InTe-II, at p = 8 GPa by PET-OMat-S (machine-learned potential) → volume 27 Å³ per atom [measured: InTe (Fm-3m) at ambient pressure: volume 29.22 Å³/atom (diffraction)]
B2NP (space group P3m1, no. 156) by GFN1-xTB (tight binding) → volume 9 Å³ per atom
BN (space group Fmm2, no. 42), +0.5% biaxial strain parallel to (010) by LDA → volume 9 Å³ per atom [measured: unstrained BN (F-43m): volume 5.91 Å³/atom (diffraction)]
GaAs, [110] axis strained uniaxially by -0.5% by Tersoff (force field) → volume 23 Å³ per atom [measured: unstrained GaAs (F-43m): volume 22.59 Å³/atom (diffraction)]